crystal & space group & case & theory & remark & resistivity from phonons at 300 K (in the basal plane) [μΩ cm] & resistivity from phonons at 300 K (along c) [μΩ cm] & electron-phonon coupling constant λ & electrons' mean free path at 300 K [nm] & experimental value \\
\hline
hexagonal CaPtAs & P-6m2 & - & DFT-PBEsol & - & 19.47 & 84.71 & 0.626 & 5.343 & CaPtAs (tetragonal noncentrosymmetric CaPtAs type, I41md): electron–phonon coupling constant 0.5 (ceramic, by McMillan's formula, specific heat and Tc) \\
hexagonal BaZn$_{2}$ & P6/mmm & - & DFT-r2SCAN & - & 31.71 & 35.64 & 0.587 & 5.135 & - \\
hexagonal TiTaAlC & P6$_{3}$mc & - & DFT-PBEsol & - & 14.13 & 15.63 & 0.187 & 13.52 & - \\
cubic gold & Fm-3m & (111)-plane biaxial strain: +1.5% & DFT-r2SCAN & doubtful: the k-mesh, or the interpolation on it, may be too coarse & 3.103 & 2.800 & 0.220 & 29.60 & unstrained Au (Fm-3m): electron–phonon coupling constant 0.13 (femtosecond pump-probe reflectivity); unstrained Au (fcc, Fm-3m): resistivity 2.2 μΩ cm (293 K), resistivity 2.35 μΩ cm (293 K) \\
rhombohedral ordered Ti$_{3}$W$_{0.5}$Mo$_{0.5}$C$_{2}$ & R3m & - & DFT-r2SCAN & - & 45.83 & 66.09 & 0.604 & 2.745 & - \\
PtPdCu6 & P4/mmm & on the lattice of PtNiCu6 & DFT-PBEsol & - & 2.748 & 2.662 & 0.108 & 33.29 & - \\
tetragonal YPdZnGa$_{2}$ & I-4m2 & - & DFT-r2SCAN & - & 23.31 & 19.39 & 0.576 & 5.593 & - \\
tetragonal SrMgPd$_{6}$ & P4/mmm & - & DFT-r2SCAN & - & 17.36 & 16.79 & 0.304 & 12.35 & - \\
Pt2PdSn & P4/mmm & - & DFT-r2SCAN & - & 31.66 & 41.37 & 0.177 & 13.77 & - \\
tetragonal V$_{2}$Pt$_{3}$Zn & P4/mmm & - & DFT-r2SCAN & - & 18.41 & 17.89 & 0.407 & 7.494 & - \\
hexagonal ScMoSnN & P-6m2 & - & DFT-r2SCAN & - & 23.18 & 877.8 & 0.577 & 7.231 & - \\
rhombohedral Zr$_{2}$ZnC & R-3m & - & DFT-r2SCAN & - & 20.55 & 41.93 & 0.302 & 7.853 & - \\